CH7F5N4Zr (Pnma): calculated and measured properties

### Volume
| source | value | notes |
|---|---|---|
| r2SCAN+rVV10 | 9.8 Å³/atom | calculated |
| measured | 10.27 Å³/atom | 283 K, diffraction |
| measured | 10.30 Å³/atom | 295 K, diffraction |
| measured | 10.17 Å³/atom | 200 K, diffraction |